First-principles data

1. trigonal Cl6 Cs1 Hg1 Tl1 in P312, +2% uniaxial deformation along [11-20]: AM05 (remark: doubtful) reciprocal of the direction-averaged inverse hole effective mass 8.314 m0
2. tetragonal scheelite BVO, -0.8% biaxial strain parallel to (001): r2SCAN theoretical VBM–CBM gap 2.42 eV
3. TiCu6Al6 in Immm: EAM (force field) Hill-averaged shear modulus G$_{H}$ 23.53 GPa, polycrystalline Young's modulus (Hill) 64.68 GPa, Poisson's ratio from the Hill-averaged bulk and shear moduli 0.374, longitudinal acoustic velocity (polycrystalline average) 4.854 km s⁻¹, speed of sound (shear waves, polycrystal) 2.175 km s⁻¹, Θ$_{D}$ (elastic) 295.0 K
4. trigonal Co10 Nb1 W1 in P312, external pressure of 1.5 GPa: r2SCAN volume per atom 11.5 Å^3/atom
5. HfSn2S5Se in Cm: LDA effective mass of electrons 0.94 m0
6. CaF2 in Fm-3m: DD-r2SCANH theoretical VBM–CBM gap 12.70 eV; vs measured: band gap 12.0 eV
7. monoclinic As1 Ga1 In2 P2 in Cm: MACE-MPA-0 (machine-learned potential) Θ$_{D}$ (elastic) 280.7 K
8. hexagonal Al1 C2 Si1 Zr4 in P-6m2: r2SCAN volume per atom 16.8 Å^3/atom
9. tetragonal Ag3 Ba2 O6 Y1 in P4/mmm, external pressure of 12 GPa: r2SCAN-L volume per atom 15.4 Å^3/atom
10. hexagonal Au3 V1 in P6$_{3}$/mmc: r2SCAN (remark: not the ground state) net magnetic moment μ 0.77 μB per atom
11. monoclinic Mo1 Te6 V1 Zr1 in Cm: r2SCAN+rVV10 density of electronic states g(E) within roughly 0.2 eV on either side of the Fermi level 0.424 states/eV per atom
12. CrS in P63/mmc, +2.4% biaxial strain in the (0001) plane: r2SCAN volume per atom 15.9 Å^3/atom; vs measured: unstrained CrS (P63/mmc): volume 14.81 Å³/atom (diffraction)